Calculated properties

Ti5Ga4 (P63/mcm) was studied in MACE-MPA-0 (machine-learned potential), where its volume equals 16.1 Å^3/atom. Experimentally, Ti5Ga4 (P63/mcm) has a volume of 16.21 Å³/atom (diffraction).
PtRh₂Ru₃ (P3m1) (biaxial ε_∥ = -2%, (0001) plane) was studied in LDA, where its total density of states (TDOS) at E_F equals 1.146 states/eV per atom and its average of the two in-plane principal stresses (tension taken as positive) equals -14.43 GPa.
NbScY₂ (Pmm2) was studied in GGA-PBEsol, where its volume equals 24.8 Å^3/atom.
Within r²SCAN, hexagonal barium titanium sulfide (P6₃/mmc) is found to have an enthalpy of formation of -1.95 eV/atom.
Within PBEsol+D3(BJ), Cl₂Se₃ (P2₁/c) (+1.2% [100] uniaxial strain) is found to have a CBM effective mass of 0.85 m₀.
gallium nitride (GaN) (P = 12 GPa) was studied in GGA-PBEsol, where its calculated electronic band gap equals 2.27 eV. In experiments on GaN (P63mc) at ambient pressure, the band gap is 3.42 eV (direct).
SnSi3C2Ge2 (Pm) (+0.8% biaxial strain in the (010) plane) was studied in SevenNet-0 (machine-learned potential), where its total energy per atom referenced to zero strain equals 1.124 meV per atom and its average of the two in-plane principal stresses (tension taken as positive) equals 1.349 GPa.
Within HSE06@PBE, In5AlP6 (Pm) (-2% biaxial strain in the (001) plane) is found to have a calculated electronic band gap of 1.51 eV.
Ba₂LuO₆Ru (Fm3̄m) was studied in r²SCAN (remark: not the ground state), where its net magnetic moment μ equals 0.30 μB/atom.
Within PET-MAD-S 1.6 (machine-learned potential), B1 scandium nitride is found to have a bulk modulus of 203 GPa. In experiments on it, the bulk modulus is 221 GPa (powder, synchrotron XRD in a diamond anvil cell to 53.9 GPa).
PdNiAg2 (Pmmm) was studied in GGA-PBEsol (remark: doubtful), where its average DOS within approximately ±0.2 eV of the Fermi level equals 0.965 states/eV per atom and its spin polarisation near the Fermi level equals -56.19 %.
Within optB88-vdW, Hf₂Ru₃Si₃V (Amm2) is found to have an average DOS within approximately ±0.2 eV of the Fermi level of 0.626 states/eV per atom, a spin polarisation near the Fermi level of 10.93 % and a highest spin moment of any atom of 0.760 μ_B.
CdMgSSe (Pmm2) was studied in GW (G₀W₀@PBE), where its calculated electronic band gap equals 2.62 eV.
Within GGA-PBEsol, As₂CoLi₂Mn (P4̄m2) (biaxial ε_∥ = +1.2%, (001) plane) (remark: doubtful) is found to have an average DOS within approximately ±0.2 eV of the Fermi level of 0.591 states/eV per atom, a spin polarisation near the Fermi level of -8.11 % and a highest spin moment of any atom of 2.421 μ_B.
Al4As3Sb (R3m) (+2% biaxial strain in the (0001) plane, other dimensions held) was studied in GGA-PBE, where its lowest ω_opt(Γ) (< 0 if imaginary) equals 49.59 cm^-1.
Within HSE, C₂SiTi (P6₃mc) ((0001) plane strained biaxially by +2%, remaining dimensions unchanged) is found to have a calculated electronic band gap of 1.91 eV.
HfO₈Sn₃ (P2) was studied in GGA-PBEsol, where its enthalpy of formation equals -2.22 eV/atom.
TiVO4 (C2/c) was studied in GGA-PBE, where its calculated density equals 4.351 g/cm3, its ⟨d_NN⟩ equals 1.885 angstrom, its a equals 9.207 angstrom, its lattice parameter b equals 5.858 angstrom, its c-axis length equals 9.217 angstrom and its conventional unit cell angle β equals 90.52 degrees.
MoReTe₈W₂ (Pm) (biaxial ε_∥ = +1.6%, (001) plane) was studied in PBE+D3(BJ), where its a equals 6.382 angstrom, its lattice parameter b equals 3.506 angstrom, its c-axis length equals 13.35 angstrom, its calculated density equals 9.321 g/cm3, its ⟨d_NN⟩ equals 2.723 angstrom and its minimum distance from W to its nearest neighbors equals 2.674 angstrom.
Within r²SCAN, ordered Ba₀.₇₅Ca₀.₂₅ (Fm3̄m) is found to have a calculated density of 3.189 g/cm3, a ⟨d_NN⟩ of 4.244 angstrom, an a of 9.801 angstrom and a minimum Ca–neighbor distance d_min of 4.244 angstrom.
Within GGA-PBEsol, C₅GeSi₅Sn (Cm) (biaxial ε_∥ = -2%, (001) plane) is found to have a volume of 16.2 Å^3/atom.
Within SevenNet-l3i5 (machine-learned potential), GeO₆Si₂ (C222) ((010) plane strained biaxially by +3%, remaining dimensions unchanged) is found to have a total energy per atom referenced to zero strain of 22.50 meV per atom and an average of the two in-plane principal stresses (tension taken as positive) of 7.729 GPa.
Within GGA-PBE, AuGa₂Zn₂ (Ccc2) (biaxial ε_∥ = -0.5%, (010) plane) is found to have a volume of 18.1 Å^3/atom.
Within GGA-PBE, Al₂InN₃ (Cm) ((100) plane strained biaxially by +1.6%, remaining dimensions unchanged) is found to have a calculated electronic band gap of 1.57 eV.